Compound & Space group & System & Theory & Atomic volume [A^3/atom] & measured \\
\hline
VSi2 & Fddd & - & MACE-MPA-0 (machine-learned potential) & 12.6 & VSi2 (P6422): volume = 12.82 Å³/atom (diffraction) \\
ZrAuGa & P63mc & - & DFT (LDA) & 17.7 & - \\
Y2ZrAl6 & P6/mmm, No. 191 & - & revTPSS & 19.5 & - \\
NaO & P-6m2 & - & MACE-MPA-0+D3(BJ) (machine-learned potential) & 13.2 & NaO (P-62m): volume = 12.48 Å³/atom (diffraction) \\
W2AgRh & Pmm2, No. 25 & - & DFT-PBEsol & 15.1 & - \\
Cs2OsO2F4 & C2/m, No. 12 & - & DFT-HSE06 & 19.8 & - \\
LaTa2Ru3 & P4/mmm, No. 123 & - & PET-OMat-S (machine-learned potential) & 18.2 & - \\
V4W & R-3m, No. 166 & - & rMS-RPBEl & 13.8 & - \\
Zn3CoN & P4/mmm, No. 123 & -1% [001] uniaxial strain & SevenNet-0 (machine-learned potential) & 12.3 & - \\
CrNi & P4/mmm & - & PET-OMat-S (machine-learned potential) & 11.0 & - \\
Hf4N & Pm-3m & -0.75% uniaxial strain along [001] & PET-OMat-S (machine-learned potential) & 18.2 & - \\
In3Ga5P2As6 & R3m & - & DFT-HSE06 & 24.3 & - \\
Ca3Ag2 & P-3m1, No. 164 & - & DFT (LDA) & 27.0 & - \\
Cd2HgS3 & Cmc2_1, No. 36 & - & DFT-r2SCAN & 25.6 & - \\
Mg2PbZnSe4 & I-42m & - & DFT-r2SCAN & 28.1 & - \\
KZn4P3 & R-3m, No. 166 & - & DFT-r2SCAN & 19.9 & volume = 20.19 Å³/atom (200 K, diffraction) \\